Computed values

1. Sc2TiO5 in Cmcm: DD-r2SCANH excess of the least direct gap over the band gap by DD-r2SCANH 0.09 eV
2. Ca₂InPd₂ in C2/c: r2SCAN, Reuss's bound at 300 K Reuss bulk modulus at 300 K by r2SCAN 59.5 GPa
3. sigma-phase AlTa₂: DFT-r2SCAN theoretical band gap 0.00 eV; vs expt.: band gap = 0 eV (metallic, no gap)
4. Er₃STl(201) slab in Pnma: DFT-r2SCAN surface energy 1.04 J/m2
5. La₃N₃Ni₂Si₂ in I4/mmm: r2SCAN+rVV10 energy of formation -1.31 eV/atom
6. MnFe4Ga in P3m1, (10-14) surface: DFT-r2SCAN surface energy 2.13 J/m2
7. LaAlGe2 in P-3m1: DFT-r2SCAN shear modulus 29 GPa, Young's modulus 76 GPa
8. GeIn₂Sr₃ in Cmcm: DFT-r2SCAN density 4.64 g/cm³, energy above competing phases 18 meV/atom, cohesive energy 2.96 eV/atom, states at Fermi level 0.41 per eV per atom
9. Bi₂Mg₄O₉ in P3̄c1: DFT-r2SCAN bulk modulus 141 GPa
10. Ca₂OSb₂Sr₂ in I4/mmm: r2SCAN, harmonic lowest optical phonon at Γ (negative if imaginary) by r2SCAN 74 cm⁻¹, highest phonon at Γ without the LO shift by r2SCAN 298 cm⁻¹, lowest phonon among the waves that double the cell (negative if imaginary) by r2SCAN 38 cm⁻¹, most imaginary phonon (negative, or 0 if there is none) by r2SCAN 0 cm⁻¹, top of the phonon spectrum by r2SCAN 382 cm⁻¹, mean phonon frequency by r2SCAN 154 cm⁻¹
11. BeSb₂Sn in I4̄2d: Meep, on r2SCAN+rVV10 with the gap of HSE06 contrast of the mask's dense lines 92.1 %, mask's difference in best focus between two pitches 12.8 nm
12. ReO3-type aluminum trifluoride(211) slab: DFT-r2SCAN surface energy 1.05 J/m2
13. cobalt distannide in I4/mcm: DFT-r2SCAN theoretical band gap 0.00 eV
14. Cu3Te2S in Cmcm: DFT-r2SCAN free path beyond which half of the heat is carried at 300 K by the Boltzmann equation in r2SCAN 19.5 nm, share of the heat-carrying phonons' scattering that is by four-phonon collisions at 300 K by the Boltzmann equation in r2SCAN 19.8 %
15. Hf2TiO6 in Pbcn: DD-r2SCANH with spin-orbit coupling excess of the least direct gap over the band gap by DD-r2SCANH 0.03 eV
16. stannum indium sulfide in R3m: Boltzmann equation in r2SCAN+rVV10 share of the lattice thermal conductivity that is tunnelling between modes at 300 K by the Boltzmann equation in r2SCAN 5.65 %, ratio of the best direction's lattice thermal conductivity to the worst's at 300 K by the Boltzmann equation in r2SCAN 1.09, lattice thermal conductivity in its worst direction at 300 K by the Boltzmann equation in r2SCAN 3.32 W/(m K), mean width of the phonons, as a share of their frequency, at 300 K by the Boltzmann equation in r2SCAN 2.54 %, mean lattice thermal conductivity at 300 K by the Boltzmann equation in r2SCAN 3.43 W/(m K)
17. BeAl2SiN4 in Pc, temperature: 300: r2SCAN+rVV10 lattice thermal conductivity in its best direction at 300 K by the Boltzmann equation in r2SCAN 128.71 W/(m K), mean lattice thermal conductivity with one isotope of each element at 300 K by the Boltzmann equation in r2SCAN 121.06 W/(m K), share of the heat-carrying phonons' scattering that is by four-phonon collisions at 300 K by the Boltzmann equation in r2SCAN 1.5 %, free path beyond which half of the heat is carried at 300 K by the Boltzmann equation in r2SCAN 248.6 nm, lattice thermal conductivity along a at 300 K by the Boltzmann equation in r2SCAN 128.45 W/(m K), lattice thermal conductivity along b at 300 K by the Boltzmann equation in r2SCAN 105.95 W/(m K)
18. NiO₉S₃ in Cc: r2SCAN+U energy of formation -1.33 eV/atom
19. In2Sn3S7 in P21/m: r2SCAN+rVV10 density 4.96 g/cm³, energy above competing phases 31 meV/atom, cohesive energy 3.70 eV/atom
20. olivine-type Mg₂Se₄Si: HSE06, of the electrons alone, at long wavelengths birefringence 0.119, refractive index 2.329
21. HfRb₂S₃(111) slab in Pnma: r2SCAN+rVV10 surface energy 0.42 J/m2
22. Ga₄MgPt in Cmcm: r2SCAN+rVV10 density 7.96 g/cm³, energy above competing phases 43 meV/atom, cohesive energy 3.72 eV/atom, states at Fermi level 0.25 per eV per atom
23. MgScAlO4 in R3m: DFT-HSE06 (remark: without LO-TO splitting) top optical phonon 739 cm-1; vs expt.: MgScAlO4 (alloy, R-3m): highest zone-centre phonon = 840 cm⁻¹ (polarised Raman scattering)
24. BWO in Aea2: HSEsol energy of formation -1.71 eV/atom; vs expt.: Bi2WO6 (Pca21): formation enthalpy = -1441 kJ/mol, or -1.659 eV/atom (oxide-melt solution calorimetry)